{"compound": "RbAlO₂", "space_group": "Fd-3m", "method": "DFT-r2SCAN", "density [g/cm³]": 3.71, "energy above competing phases [meV/atom]": 21, "cohesive energy [eV/atom]": 5.27}
{"compound": "ZrPtSn", "space_group": "F-43m", "method": "DFT-r2SCAN", "formation energy [eV/atom]": -1.15}
{"compound": "VNiSi", "space_group": "Pnma", "method": "DFT-r2SCAN", "volume [Å³/atom]": 12.2}
{"compound": "alpha-Zr", "space_group": "P63/mmc", "observed": "density = 6.506 g/cm³ (at STP), cohesive energy = 6.25 eV per atom (hexagonal)", "method": "r2SCAN+rVV10", "density [g/cm³]": 6.51, "cohesive energy [eV/atom]": 5.97, "states at Fermi level [per eV per atom]": 0.763}
{"compound": "Pt₇InSi₂", "space_group": "I4/mmm", "system": "(116) slab", "method": "DFT-r2SCAN", "remark": "on (116), S next to In and Pt, H to Pt", "energy of H2S's fragments side by side in r2SCAN [eV]": -1.14}
{"compound": "alpha-quartz BeF2", "space_group": "P3121", "observed": "formation enthalpy = -1027 kJ/mol (298 K, Kubaschewski thermochemical tables)", "method": "DFT-r2SCAN", "formation energy [eV/atom]": -3.50}
{"compound": "Y₂TiN", "space_group": "Immm", "method": "r2SCAN+rVV10", "remark": "the magnetic order is undecided", "largest atomic moment [μB]": 0.18, "magnetisation [T]": 0.04, "size of the spin polarisation at Fermi level [%]": 4}
{"compound": "Mg₂HfZr₂", "space_group": "R-3m", "method": "DFT-r2SCAN", "formation energy [eV/atom]": 0.04}
{"compound": "Ta₄AlGe", "space_group": "I422", "method": "DFT-r2SCAN", "formation energy [eV/atom]": -0.31}
{"compound": "antiperovskite Nd₃InN", "method": "DFT-r2SCAN", "remark": "4f moments left out", "net magnetic moment [μB/atom]": 0.00}
{"compound": "Sc6Zr2N", "space_group": "P-3m1", "system": "(20-21) surface", "method": "DFT-r2SCAN", "surface energy [J/m2]": 1.38}
{"compound": "Nb11W5", "space_group": "Pm-3m", "system": "(100) surface", "method": "DFT-r2SCAN", "surface energy [J/m2]": 3.02}
{"compound": "CaNiSi2", "space_group": "Cmcm", "method": "DFT-r2SCAN", "elongation of the equilibrium shape": 1.03, "flatness of the equilibrium shape": 1.17, "share of the equilibrium shape on its main form of face [%]": 31, "mean surface energy of the equilibrium shape [J/m²]": 1.23, "formation energy of a 5 nm particle [eV per atom]": -0.452, "sphericity of the equilibrium shape": 0.96}
{"compound": "chalcopyrite ZnGeSb2", "space_group": "I-42d", "system": "Al on Zn's site", "method": "a hydrogen-like model (on r2SCAN's band mass)", "remark": "a hydrogen-like estimate", "defect's donor level by HSE06, below the conduction-band bottom [eV]": 0.00, "defect's deepest level by HSE06, from the nearer band edge [eV]": 0.00}
{"compound": "Fe₆CoGa", "space_group": "P4/mmm", "method": "DFT-r2SCAN", "volume [Å³/atom]": 11.9}
{"compound": "Hg₂CdSe₂S", "space_group": "P3m1", "method": "DFT-HSE06", "calculated band gap [eV]": 0.35}
{"compound": "Li₂BeSiO₄", "space_group": "I-4", "observed": "Li2BeSiO4 (Pc): volume = 8.88 Å³/atom (diffraction)", "method": "DFT-r2SCAN", "volume [Å³/atom]": 8.8}
{"compound": "Zr₄TaC₅", "space_group": "I4/mmm", "method": "DFT-r2SCAN", "bulk modulus [GPa]": 249}
{"compound": "Sc₂AgIn", "space_group": "Fm-3m", "method": "DFT-r2SCAN", "volume [Å³/atom]": 21.3}
{"compound": "Cd₂GeS₄", "space_group": "I-42m", "method": "HSE06+D3", "calculated band gap [eV]": 3.21}
{"compound": "MgPd₈Sb₂", "space_group": "Immm", "method": "DFT-r2SCAN", "remark": "+3.22 eV on another face", "adsorption energy of O less that of CO by r2SCAN [eV]": 2.647}
{"compound": "α-GaPO4", "space_group": "P3121", "observed": "band gap = 7.1 eV, density = 3.54 g/cm³ (trigonal (quartz form), X-ray density)", "method": "DFT-HSE06", "calculated least direct gap [eV]": 6.77, "density [g/cm³]": 3.42, "energy above competing phases [meV/atom]": 8}
{"compound": "Sr6Cd2O", "space_group": "P21/c", "method": "r2SCAN+rVV10", "volume [Å³/atom]": 34.4}
{"compound": "Sr₂AgGe₃", "space_group": "Fmmm", "method": "DFT-r2SCAN", "density [g/cm³]": 5.49, "energy above competing phases [meV/atom]": -50, "cohesive energy [eV/atom]": 3.62, "states at Fermi level [per eV per atom]": 0.14}